DFT results

| Compound | Space group | System | lab value | Functional | Remark | Result |
|---|---|---|---|---|---|---|
| hexagonal BiTaN₂S | P6̄m2 | silicon replacing bismuth (Si_Bi), 1 out of 6 | - | DFT-LDA | doubtful: it includes the strain energy of another functional's geometry | substitution energy -3.18 eV |
| tetragonal Mg-Ag compound MgAg₃ | I4/mmm | neutral magnesium-on-silver antisite defect (Mg_Ag) (site 1 of 2), periodic cell with 32 atoms | - | GGA-PBEsol | - | mean outward displacement of first-shell atoms from the defect site 0.017 Å; maximum atomic displacement in the host lattice 0.095 Å |
| rhombohedral Bi₂Te₂S | R3̄m | ultrathin sheet, number of layers: 3 | - | PBE+D3(BJ) | - | mean nearest-neighbour (NN) spacing 3.006 Å; vertical distance between the top and bottom atoms 26.62 Å; mean interlayer d-spacing 9.795 Å |
| W2SSe3 | P2/m | sheet, 2 layers | - | PBE+D3(BJ) | - | ionization potential 5.24 eV |
| tetragonal niobium phosphide (NbP) | I4₁md | (110) surface plane, film 4.7 angstroms in thickness | - | GGA-PBEsol | - | work function φ 4.75 eV |
| rhombohedral tin silicide SnSi₉ | R3m | - | - | B3LYP | doubtful | computed largest energy gap near the Fermi level 1.081 eV; computed E_LUMO − E_HOMO 1.081 eV |
| cubic Al-Ag compound Al₃Ag | Pm3̄m | (111) surface plane, film 7.0 angstroms in thickness | - | PBE+D3 | doubtful: it includes the strain energy of another functional's geometry | surface energy 0.91 J/m2 |
| monoclinic Hf₂SSe₂Te | Pm | - | - | rev-vdW-DF2 | doubtful | near-Fermi-level density of states (DOS, window half-width ≈ 0.2 eV) 0.087 states/eV per atom |
| rhombohedral boron nitride | - | ultrathin sheet, number of layers: 2 | - | MS2 | doubtful | ionization potential 5.92 eV |
| rhombohedral magnesium zinc oxide Mg₄ZnO₅ | R3̄m | neutral zinc-on-magnesium antisite defect (Zn_Mg) (site 2 of 2), 40-atom simulation cell, with respect to the elemental phases | - | PBEsol+D3(BJ) | doubtful: it includes the strain energy of another functional's geometry | formation energy 2.68 eV |
| MgCd2Zn3O6 | P31m | (10-10) surface, 5.1 Å film | - | r2SCAN+D4 | - | computed min. direct gap 1.795 eV |
| monoclinic magnesium zinc chloride MgZnCl₄ | C2/m | gallium replacing zinc (Ga_Zn), 16.7% Ga doping | - | PBE+D3(BJ) | - | total magnetization of the cell 1 Bohr magnetons; maximum site-projected spin moment 0.413 Bohr magnetons |
| TiTa2NbAl12 | Pmmm | - | - | r²SCAN | - | lattice parameter along the a axis 3.826 Å; unit-cell parameter b 7.658 Å; lattice constant c 8.546 Å |
| In12P6As3BiSb2 | P1 | - | - | r²SCAN | doubtful: it includes the strain energy of another functional's geometry | formation enthalpy -0.28 eV atom⁻¹ |
| hexagonal Na₆SiTe | P6̄m2 | (112̄0) surface plane, film 13.3 angstroms in thickness | - | GGA-PBE | - | work function φ 2.80 eV |
| orthorhombic Sn₃CSi₈ | C222 | - | - | PET-OMat-S (machine-learned potential) | - | formation enthalpy 0.23 eV atom⁻¹ |
| SiO2 | Pna21 | (010) surface, 14.3 Å film | bulk SiO2 (phase not stated): band gap = 8.8 eV | HSE03 | - | computed band gap E_g 5.16 eV |
| monoclinic SnGeSSe | Pm | ultrathin sheet, number of layers: 2 | - | rVV10 | doubtful | electron band mass 0.52 m₀ |
| rhombohedral vanadium chromium chloride VCrCl₆ | R3 | - | - | MACE-MPA-0 (machine-learned potential) | doubtful: it includes the strain energy of another functional's geometry | formation enthalpy -1.30 eV atom⁻¹ |
| orthorhombic zirconium titanium nitride Zr₃TiN₂ | Amm2 | neutral nitrogen monovacancy (V_N) (next to 2 Ti and 4 Zr), 24-atom simulation cell, with respect to the elemental phases | - | r²SCAN | doubtful: it includes the strain energy of another functional's geometry | formation energy 4.32 eV |
| SnO2 | P42/nmc | (100) surface, 10.8 Å film | bulk SnO2 (tetragonal, P42/mnm): band gap = 3.6 eV | DFT-LDA | - | computed band gap E_g 0.22 eV |
| monoclinic hafnium zirconium chloride HfZrCl₈ | P2 | - | - | PET-OMat-S+D3(BJ) (machine-learned potential) | - | mean atomic volume 27.5 Å³/atom |
| monoclinic magnesium zinc oxide MgZnO₂ | C2/m | neutral oxygen monovacancy (V_O) (next to 4 Mg and 2 Zn), periodic cell with 24 atoms | MgZnO2 (alloy, P63mc): band gap = 4.5 eV (film) | r2SCAN+D4 | - | computed largest energy gap near the Fermi level 1.793 eV; computed E_LUMO − E_HOMO 1.793 eV |
| Ge3Si | Pmn21 | - | - | RPBE | - | formation enthalpy 0.04 eV atom⁻¹ |